First-principles data

PET-OMat-S (machine-learned potential) predicts that CoNiCu in Imm2, no. 44 has a compression modulus of 180 GPa. In the lab, Ba2PbO4 (I4/mmm) shows a volume of 17.44 Å³/atom (diffraction). DFT-PBE predicts that Ba$_2$PbO$_4$ in Pbam, no. 55 has a volume of 18.4 Å3/atom. Measurements on TiO2 (P42/mnm) find a volume of 10.39 Å³/atom (300 K, diffraction). SevenNet-l3i5 (machine-learned potential) gives rutile (TiO$_2$) a volume of 10.7 Å3/atom. DFT-PBEsol gives a neutral sodium-on-silicon antisite (Na$_{\mathrm{Si}}$) in NaSi$_2$ in P4$_1$32, no. 213 (supercell size: 24 atoms, chemical potential limit: Na-rich) a formation energy of 1.26 eV. DFT-r2SCAN gives the (010) surface of HfTiNbN3 in Imm2 (6.5 Å film) an average DOS within approximately ±0.2 eV of the Fermi level of 0.293 states/eV per atom. GLLB-SC gives Mg2SiGeP4 in I-4 a harmonic mean of the directional hole effective masses of 0.403 m_0. PBE+D3(BJ) gives Cd$_2$PCl in P3m1, no. 156 a calculated E$_{gap}$ (HOMO-LUMO) of 0.000 eV. PBE+D3 gives the (100) surface of CdO in P4$_2$/mnm, no. 136 (film 9.2 angstroms in thickness) a conduction band minimum below the vacuum level of 5.06 eV.